Computed values

HSE06+D3(BJ) predicts that monoclinic C16H6F4N2O2 (space group P2_1/c, No. 14) (at 2 GPa) has a lowest optical phonon at the zone centre (negative if imaginary) of 48.71 cm⁻¹.
Experiment gives C2H5NO2 (P31) at ambient pressure a volume of 7.80 Å³/atom (173 K, diffraction). r2SCAN+rVV10 gives trigonal C2H5NO2 (space group P3_1, No. 144) (at 4 GPa) a volume of 6.8 Å³/atom.
DFT-r2SCAN gives monoclinic Rh6Pt (space group C2/m, No. 12) (uniaxial strain ε = +0.8% along [010]) a volume of 14.0 Å³/atom.
DFT-PBEsol gives tetragonal Cr2NiZn (space group P4/mmm, No. 123) a volume of 11.7 Å³/atom.